DFT results

With SCAN+rVV10, we obtain for Ba2ScAuO4 [P4/mmm] an atomic volume of 18 A^3/atom.

Experimentally, TiCu4 (Pnma) has a formation enthalpy of -27.65 kJ/mol (calorimetry). Calculations on TiCu4 [I4/m] with PET-MAD-S 1.6 (machine-learned potential) yield a formation energy per atom of -0.1 eV atom⁻¹.

With HSE, we obtain for triclinic ZnAgCuSiSTe₃ [P1, triclinic] (remark: without LO-TO splitting) a highest Γ-point phonon frequency of 445 cm^-1.

With GGA-PBEsol, we obtain for hexagonal Hf₂S [P6₃/mmc, hexagonal] an atomic volume of 19 A^3/atom.

Calculations on Zn4HgSTe4 [R3m] with MS0 yield a formation energy per atom of -0.4 eV atom⁻¹.

Calculations on monoclinic HfNa₂O₃ [C2/c, monoclinic] with GGA-PBEsol yield a K0 of 65 GPa.

Calculations on ScSeCl [F-43m] with rSCAN yield a formation energy per atom of -1.9 eV atom⁻¹.

With HSE, we obtain for Na2CuBi [Cmcm] a calculated band gap of 1.0 eV.

Calculations on In2GaSb3 [I-4m2] with HSE yield a calculated band gap of 0.3 eV.

With GGA-PBEsol, we obtain for orthorhombic CuCoLaCa [Amm2, orthorhombic] a N(E) within ~0.2 eV of EF of 0.748 states/eV per atom, a G_VRH of 21.54 GPa, a Hill-averaged Young's modulus of 56.64 GPa, a Poisson's ratio νH in the Hill approximation of 0.315, a longitudinal acoustic velocity (polycrystalline average) of 3.713 km/s and a polycrystalline transverse sound velocity of 1.930 km/s.

With r²SCAN, we obtain for monoclinic PbAg₂GeS₂Se₂ [C2, monoclinic] an electron band mass of 0.51 m0.

Calculations on orthorhombic PbBeS₂ [Pmc2₁, orthorhombic] with PET-MAD-S 1.6 (machine-learned potential) (remark: without LO-TO splitting) yield a highest Γ-point phonon frequency of 576 cm^-1.

With GGA-PBEsol, we obtain for tetragonal MoLaN₂ [P4/mmm, tetragonal] a formation energy per atom of -1.1 eV atom⁻¹.

Experimentally, Ga2Se3 (F-43m) has a Young's modulus of 60.5 GPa (Berkovich nanoindentation). Calculations on beta-Ga₂Se₃ with GGA-PBEsol yield a G_VRH of 21.76 GPa, a Hill-averaged Young's modulus of 53.40 GPa, a Poisson's ratio νH in the Hill approximation of 0.227, a longitudinal acoustic velocity (polycrystalline average) of 3.473 km/s and a polycrystalline transverse sound velocity of 2.064 km/s.

With revTPSS, we obtain for monoclinic ZrZnIn₂N₄ [Pm, monoclinic] an electron band mass of 0.15 m0.

Calculations on YCu3P [I4mm] (on the lattice of YRh3P) with HSE yield a calculated band gap of 0.0 eV.

With r²SCAN, we obtain for monoclinic Pd₂K₄S₅O [Cm, monoclinic] a formation energy per atom of -0.8 eV atom⁻¹.

With HSE, we obtain for trigonal IrBaGeO₆ [P312, trigonal] (remark: not the ground state) a C44 of 35.82 GPa, a largest local spin magnetic moment μ_spin of 1.361 μ_B, a Poisson's ratio νH in the Hill approximation of 0.317, a longitudinal acoustic velocity (polycrystalline average) of 5.114 km/s, a polycrystalline transverse sound velocity of 2.646 km/s and a Debye temperature from elastic wave velocities of 361.6 K.

With r²SCAN, we obtain for trigonal AgLaMgP₂ [P3m1, trigonal] a Debye temperature from elastic wave velocities of 357.7 K.

With r²SCAN, we obtain for tetragonal AuIn₃As₄ [I4̄2m, tetragonal] a theoretical density of 6.358 g/cm^3, a mean NN distance of 2.567 angstrom, a cell parameter a of 5.943 angstrom, a unit-cell parameter c of 12.44 angstrom and a mean distance between the arsenic site and the 4 closest atoms of 2.615 angstrom.

When unstrained Mg3BN3 (P63/mmc) is measured, the volume is 12.46 Å³/atom (diffraction). With rVV10, we obtain for low-pressure Mg₃BN₃ (-0.75% (0001) biaxial strain) an atomic volume of 13 A^3/atom.

Calculations on hexagonal MgBaPH [P6₃mc, hexagonal] (-2% (0001) biaxial strain) with r²SCAN yield a static dielectric constant κ of 12.

With vdW-DF-cx, we obtain for rhombohedral SnSe₂ [R3̄m, rhombohedral] (pressure: 4.5 GPa) a lowest ω_opt(Γ) (< 0 if imaginary) of 117.3 cm^-1.

Calculations on Ga4NSb3 [Pmm2] with HSE yield an atomic volume of 24 A^3/atom.